Computed values

Ba2BiPbS6 (P4/mmm, No. 123) by PBEsol -> mean atomic volume 27.6 Å3/atom
TaW3 (Immm) by EAM (force field) -> mean atomic volume 16.3 Å3/atom
Ir8W (I4/mmm, No. 139) by r2SCAN -> mean atomic volume 14.3 Å3/atom
Al2InN2Sb (P3m1, No. 156) by r2SCAN -> mean atomic volume 18.1 Å3/atom
WOCl2 (tungsten(IV) oxydichloride) (C2/m, No. 12), at 1.5 GPa by r2SCAN+rVV10 -> mean atomic volume 18.2 Å3/atom
BaGe2O6Pb (Fm-3m, No. 225) by r2SCAN -> mean atomic volume 11.7 Å3/atom
Al2Ru3Ti2W (P4mm, No. 99) by PBEsol -> mean atomic volume 14.1 Å3/atom
NNiZn (P4/mmm, No. 123) by vdW-DF2 -> mean atomic volume 12.3 Å3/atom
SSe3W2 (Imm2, No. 44) by rev-vdW-DF2 -> mean atomic volume 20.0 Å3/atom
PbTi3 (Cmcm, No. 63) by LDA -> mean atomic volume 17.3 Å3/atom
CuEuFS (P4/nmm, No. 129) by r2SCAN -> mean atomic volume 16.3 Å3/atom; vs experiment: volume 16.85 Å³/atom (diffraction)
P2Pt2Sr (I4/mmm, No. 139) by PET-OMat-S (machine-learned potential) -> mean atomic volume 18.6 Å3/atom